{"formula": "magnesium metasilicate (MgSiO₃)", "sg": "Cm", "case": "at 5 GPa", "xc": "GGA-PBEsol", "remark": "doubtful", "harmonic mean of the directional hole effective masses [m_0]": 1.582}
{"formula": "NiMn", "sg": "P-6m2", "xc": "WC", "remark": "not the ground state; doubtful", "electronic density of states near the Fermi level (within about 0.2 eV) [states/eV per atom]": 1.500, "mean carrier speed at the Fermi energy [10⁵ m/s]": 2.671}
{"formula": "HfTi3AlN3", "sg": "P-3m1", "case": "+1.2% uniaxial strain along [0001]", "xc": "PET-OMat-S (machine-learned potential)", "energy difference ΔE with respect to the unstrained lattice [meV atom⁻¹]": 1.318, "stress along the uniaxial loading direction (positive for tension) [GPa]": 2.999}
{"formula": "rocksalt mercury(II) telluride", "sg": "Fm3̄m", "xc": "GGA-PBEsol", "atomic volume [Å3/atom]": 27.0, "expt.": "HgTe (F-43m): volume 33.70 Å³/atom (diffraction)"}
{"formula": "AlBi₃In₂", "sg": "P3m1", "xc": "MACE-MPA-0 (machine-learned potential)", "formation enthalpy [eV/atom]": 0.05}
{"formula": "Co₂Fe", "sg": "P3̄m1", "xc": "GGA-PBE", "magnetization M [μB per atom]": 1.89}
{"formula": "AsGa₃Sb₂", "sg": "I4̄m2", "xc": "r2SCAN+rVV10", "theoretical lowest direct band-gap energy E_dir [eV]": 0.320}
{"formula": "LaScTe₃", "sg": "P3m1", "xc": "PBE+D3(BJ)", "remark": "without LO-TO splitting", "maximum zone-center phonon frequency (no LO-TO splitting) [cm-1]": 268}